Formula, Space group, Case, expt., Theory, Computed energy gap [eV]
B2 FeAl, -, under uniaxial strain of +1% in the [001] direction, "unstrained FeAl (Pm-3m): band gap = 0 eV (metallic, no gap)", PBEsol, 0.00
Fe2CoMn, No. 63, -, -, LDA, 0.00
ordered Ga0.75Al0.25N, No. 156, -, "Ga0.75Al0.25N (alloy, P63mc): band gap = 3.95 eV (film, 106 nm, 300 K, spectroscopic ellipsometry)", rSCAN, 2.78
Cs2Sn2Cl3Br3, P4mm, -, "CsSnCl1.5Br1.5 (alloy, Pm-3m): band gap = 2.26 eV (diffuse reflectance)", HSE06@PBE, 1.11